GaSiO3 (P-31m, No. 162) by PBEsol → calculated bandgap energy 3.75 eV
Cs2PtF4BrCl (I4mm) by HSE06 → calculated bandgap energy 3.37 eV
trirutile VTa2O6 (100), 4.8 Å thick layer by r²SCAN+rVV10 (remark: not the ground state) → calculated bandgap energy 1.26 eV
CdZn4SeTe4 (Imm2), (100) surface, 8.6 Å film by HSEsol → calculated bandgap energy 2.49 eV
Na2TlAs (P21/m), (010) surface, 11.3 Å film by HSE06 → calculated bandgap energy 0.88 eV
VNi2Ga (I4/mmm), (100) surface, 5.9 Å film by LDA → calculated bandgap energy 0.00 eV
Na2TiF6 (P-31m) by HSE06 → calculated bandgap energy 7.19 eV
Sc3PTe (010) (P2_1/m, No. 11), 5.8 Å thick layer by HSE06 → calculated bandgap energy 0.00 eV
GeTe (Fmmm) by HSE06 → calculated bandgap energy 0.00 eV [observed: GeTe (R3m): optical gap = 0.5 eV]
SbGaTe3 (P2_1/m, No. 11), two-dimensional structure, 2 layers thick by HSEsol (remark: doubtful: the cell may not be fully relaxed) → calculated bandgap energy 0.59 eV
ordered Si0.5Ge0.5O2 (Cmmm, No. 65) by PBEsol+D3(BJ) → calculated bandgap energy 2.82 eV
TiIrGe (P-6m2), (11-20) surface, 4.2 Å film by HSEsol → calculated bandgap energy 0.00 eV [observed: bulk TiIrGe (Pnma): band gap = 0 eV (a metal, no gap)]
PdNa2Cl6 (R-3, No. 148), two-dimensional structure, 3 layers thick by HSE06+D3 → calculated bandgap energy 2.98 eV
MnCo4Ni4 (I4/mmm), (100) surface, 7.4 Å film by HSE06 → calculated bandgap energy 0.00 eV
Ca2MgTeS2 (Immm) by PBEsol → calculated bandgap energy 1.51 eV
Sn6AuNi (100) (C2/m, No. 12), 9.4 Å thick layer by HSE06 → calculated bandgap energy 0.00 eV
In3NiRh2Mg3 (10-10) (P-62m, No. 189), 19.6 Å thick layer by r²SCAN+rVV10 → calculated bandgap energy 0.00 eV
Co2PtNi3 (R-3m), (0001) surface, 6.2 Å film by HSE06 → calculated bandgap energy 0.00 eV
SnH2F2 (P2_1, No. 4), two-dimensional structure, 2 layers thick by HSEsol → calculated bandgap energy 4.96 eV
Al2Zn3Mg2, slab cut parallel to the (010) plane, ~10 Å thick, indexed on the ordered crystal's axes, outermost Mg replaced by Hg by HSE06 → calculated bandgap energy 0.00 eV
MoTa2HfC3 (Cm, No. 8) by N12 → calculated bandgap energy 0.00 eV
Ti2Ga (Cmcm), (001) surface, 4.5 Å film by PBEsol → calculated bandgap energy 0.00 eV
SnCdSb2, slab cut parallel to the (110) plane, ~14 Å thick by HSE06 → calculated bandgap energy 0.63 eV
VNbO5 (010) (P2_1/m, No. 11), 7.4 Å thick layer by r2SCAN → calculated bandgap energy 2.13 eV